Formula  Symmetry  System  Functional  Result  experiment
rhombohedral Cs8Ga27Sb19  R3, no. 146  -  hybrid DFT (HSE06)  calculated Eg^dir 1.05 eV  -
HfMo6S8  R-3  -  DFT (r2SCAN)  incompressibility 116 GPa  -
cubic NiCuBe2  Fm-3m, no. 225  -  r2SCAN+rVV10  mean atomic volume 9.1 A^3/atom  -
rhombohedral zinc orthogermanate  R-3, no. 148  temperature: 300  Boltzmann equation in PET-MAD, on a structure that the potential relaxed and DFT didn't  average κL at 300 K (MLIP, BTE) 4.90 W/m·K; BTE-calculated κ_latt in the direction of easiest heat flow at 300 K (ML interatomic potential) 6.97 W/m·K; smallest principal value of the MLIP-based BTE lattice thermal conductivity tensor at 300 K 3.87 W/m·K; κL,max/κL,min at 300 K (MLIP, BTE) 1.80; average lattice thermal conductivity without isotope scattering at 300 K from the Boltzmann transport equation with a machine-learned interatomic potential 4.95 W/m·K; average fractional linewidth Γ/ω at T = 300 K from the phonon BTE with an ML potential 1.67 %  -
tetragonal KGaTe2  I4/mcm, no. 140  -  r2SCAN+rVV10  calculated Eg^dir 1.17 eV  -
ZnIr2Te4  Fd-3m  -  a search for other structures (r2SCAN+rVV10, from learned potentials' guesses)  energy of the lowest competing structure found in a search relative to this crystal 58 meV per atom  -
hexagonal TlBi3HfSi3O13  P63, no. 173  temperature: 300  Boltzmann equation in PET-MAD, on a structure that the potential relaxed and DFT didn't  average κL at 300 K (MLIP, BTE) 1.01 W/m·K; BTE-calculated κ_latt in the direction of easiest heat flow at 300 K (ML interatomic potential) 1.66 W/m·K; smallest principal value of the MLIP-based BTE lattice thermal conductivity tensor at 300 K 0.69 W/m·K; κL,max/κL,min at 300 K (MLIP, BTE) 2.42; average lattice thermal conductivity without isotope scattering at 300 K from the Boltzmann transport equation with a machine-learned interatomic potential 1.01 W/m·K; average fractional linewidth Γ/ω at T = 300 K from the phonon BTE with an ML potential 3.31 %  -
tetragonal Mg2IrAg  P4/mmm, no. 123  -  DFT (r2SCAN)  volumetric mass density 8.89 g/cm^3; formation energy with respect to competing phases -3 meV per atom; cohesive energy of the solid 3.66 eV per atom; N(EF) 0.28 per eV per atom  -
tetragonal LiAl3P2S2  P-4m2, no. 115  -  DFT (r2SCAN)  optical dielectric constant calculated with r2SCAN 5.40  -
tetradymite-type Sb2Te2Se  -  -  r2SCAN+rVV10  incompressibility 31 GPa  bulk modulus = 44 GPa (powder, high-pressure X-ray diffraction)
cubic CaHf3N4  Pm-3m, no. 221  -  DFT (r2SCAN)  ΔR between polarizations at 633 nm 0 points; imaginary part of the interband dielectric function averaged over 800–2500 nm 1.7; mean absorption cross section per unit volume of a small sphere in water at wavelengths from 700 to 1350 nm 6.6 μm² per μm³; mean absorption cross section per unit volume of a small sphere in water at wavelengths from 400 to 700 nm 38.1 μm² per μm³  -
rhombohedral Bi6MoO12  R-3, no. 148  temperature: 900, bands: hse06, carriers: electrons, doping: 19  AMSET without the carriers' screening of phonons (r2SCAN's bands fitted to HSE06's, with spin-orbit coupling)  thermoelectric power from AMSET for 10¹⁹ electrons/cm³ at 900 K -505 μV K⁻¹; (S²σ)_max (n-type, T = 900 K, AMSET) 3.3 μW/(cm K²); n-type PF_max at 900 K (AMSET, best axis) 4.3 μW/(cm K²); ratio of the maximum n-type power factor along the best axis to the worst-axis power factor at the same carrier concentration (AMSET, 900 K) 2.5; peak n-type ZT at 900 K with an assumed lattice thermal conductivity 0.26  -
tetragonal Hg2PoTe  I-42d, no. 122  -  r2SCAN+rVV10  volumetric mass density 8.43 g/cm^3; formation energy with respect to competing phases 15 meV per atom; cohesive energy of the solid 1.70 eV per atom; N(EF) 0.01 per eV per atom  -
tetragonal manganese(II) aluminate  P4122, no. 91  -  r2SCAN+U  phonon mean free path at 50% cumulative lattice thermal conductivity at 300 K (BTE, r2SCAN+U) 178.6 nm; 4-phonon to total scattering rate ratio τ_4ph⁻¹/τ_tot⁻¹ for heat-carrying modes (phonon BTE, r2SCAN+U, 300 K) 2.5 %  -
rhombohedral BaW6Br3Cl11  R3, no. 146  (10-14) facet  DFT (r2SCAN)  E_surf 0.18 J/m^2  -
rhombohedral tantalum diboride  R-3m, no. 166  -  r2SCAN with the coupling to phonons  linear specific heat coefficient at the r2SCAN level 1.88 mJ/(mol K²)  -